{"formula": "trigonal AuAgIn2", "sg": "#156", "xc": "MACE-MPA-0 (machine-learned potential)", "volume [Å³ per atom]": 22.3}
{"formula": "orthorhombic Sc2MnRh3", "sg": "#65", "xc": "DFT-PBEsol", "volume [Å³ per atom]": 15.2}
{"formula": "orthorhombic LaPdZn", "sg": "#62", "case": "+2% strain applied along the [001] axis", "xc": "DFT-PBEsol", "volume [Å³ per atom]": 20.8}
{"formula": "triclinic C6H4F8N2O6", "sg": "#2", "case": "pressurized to 1 GPa", "measured": "C6H4F8N2O6 (P-1) at ambient pressure: volume = 11.69 Å³/atom (293 K, diffraction)", "xc": "r2SCAN+D3(BJ)", "volume [Å³ per atom]": 9.8}